Calculated properties

Task: estimate the PET-OMat-S (machine-learned potential) result for Y8Fe2InGa5 (I4/mmm).
Answer: formation energy per atom -0.4 eV atom⁻¹

Task: estimate the r²SCAN result for Pb<sub>3</sub>GeO<sub>8</sub> (P2).
Answer: min. O–1NN distance 1.882 Å and longest center-to-vertex distance in the O coordination polyhedron 2.216 Å

Task: estimate the BLYP result for V2Sn (I4/mmm) (+4.5% biaxial strain in the (001) plane).
Answer: D(E) averaged from about 0.2 eV below to about 0.2 eV above E<sub>F</sub> 0.582 states/eV per atom and mean carrier speed at the Fermi energy 2.935 10⁵ m/s

Task: estimate the r²SCAN result for CoGe (F-43m).
Answer: calculated energy gap 0.0 eV
As measured, CoGe (P213) has a band gap of 0 eV (metallic, no gap).

Q: What does GGA-PBEsol give for Mn<sub>3</sub>FeB<sub>3</sub>C (Pm) (+2.4% biaxial strain parallel to (001))?
A: The magnetic moment is 0.8 μB/atom.

Task: estimate the PET-MAD-S 1.6 (machine-learned potential) result for Au<sub>9</sub>Li (Pmmm).
Answer: lowest zone-center optical phonon frequency (negative if imaginary) 20.10 cm^-1

Task: estimate the mBEEF result for AuAl (P2<sub>1</sub>/m) (+1.5% uniaxial deformation along [001], cell otherwise fixed).
Answer: D(E) averaged from about 0.2 eV below to about 0.2 eV above E<sub>F</sub> 0.233 states/eV per atom

Task: estimate the r²SCAN result for TaAl<sub>2</sub> (P6<sub>4</sub>22).
Answer: ρ<sub>calc</sub> 7.834 g/cc, average nearest-neighbor distance ⟨d<sub>NN</sub>⟩ 2.710 Å, cell length a 4.991 Å, lattice constant c 6.924 Å and mean bond length between the Ta site and its 10 nearest neighbours 2.813 Å

Task: estimate the PET-OMat-S (machine-learned potential) result for AuAgSn<sub>4</sub> (C2/m).
Answer: bulk modulus B<sub>0</sub> 57 GPa

Task: estimate the r²SCAN-L result for YPdGa (P-62m) (-0.8% biaxial strain in the (0001) plane).
Answer: mean atomic volume 20 Å³/atom

Q: What does r²SCAN give for MnCo<sub>2</sub>Ni<sub>5</sub> (Cmmm)?
A: The magnetic moment is 1.3 μB/atom.

Task: estimate the GGA-PBEsol result for Pb<sub>3</sub>CdTe<sub>4</sub> (P-43m).
Answer: formation energy per atom -0.1 eV atom⁻¹

Task: estimate the GGA-PBEsol result for Ni5InP (P4/mmm).
Answer: stiffness matrix element C33 301.7 GPa, stiffness matrix element C44 81.27 GPa, Poisson's ratio (Hill) 0.314, v<sub>L</sub> (polycrystal) 5.918 km/s, transverse wave speed c<sub>T</sub> in a polycrystalline solid 3.081 km/s and Debye temperature (elastic) 448.1 K

Q: What does BLYP give for TaPtNi2 (P4/mmm)?
A: The D(E) averaged from about 0.2 eV below to about 0.2 eV above E<sub>F</sub> is 1.443 states/eV per atom and the mean carrier speed at the Fermi energy is 1.743 10⁵ m/s.

Task: estimate the r²SCAN0 result for wurtz-stannite MgCu<sub>2</sub>SiS<sub>4</sub> (-0.5% biaxial strain parallel to (001)).
Answer: calculated E<sub>g</sub> (direct) 4.109 eV
In the lab, unstrained MgCu2SiS4 (orthorhombic, Pmn21) shows a band gap of 3.2 eV.

Task: estimate the PET-OMat-S (machine-learned potential) result for SrPdCu4 (P-6m2).
Answer: mean atomic volume 17 Å³/atom